Simulation summary

Formula	Space group	System	Method	Result	measured
Ti4MgGeN4	P6_3/mmc	-	r2SCAN meta-GGA	shear modulus G 141 GPa; Young's modulus (Y) 347 GPa	-
chalcopyrite copper indium sulfide	-	temperature: 300, mass of: In, mass: 63.5	Boltzmann equation in the hybrid HSE06, with In's mass set to 63.5	average κ_L at room temperature (HSE06 BTE, one element's mass modified) 7.20 W m-1 K-1; maximum directional κ_lat at room temperature from the phonon BTE with HSE06 force constants and an artificial mass for one element 7.53 W m-1 K-1; lattice thermal conductivity along the least conductive direction at room temperature (BTE, HSE06, atomic mass of one element changed) 7.03 W m-1 K-1; ratio of maximum to minimum directional lattice thermal conductivity at room temperature from the Boltzmann transport equation with HSE06 and a modified atomic mass for one element 1.07; average κ_L without isotope scattering at room temperature (HSE06 BTE, one element's mass modified) 7.22 W m-1 K-1; mean relative phonon linewidth at room temperature (BTE, HSE06, one element's mass changed) 3.72 %	-
zinc antimonate	P-31m	-	HSE06 hybrid DFT	calculated energy band gap 3.47 eV	ZnSb2O6 (P42/mnm): band gap = 3.35 eV (powder, UV-vis diffuse reflectance)
ordered Ga0.25Al0.75Se	P3m1	-	HSE06 hybrid DFT	ΔE_f -0.81 eV atom⁻¹	-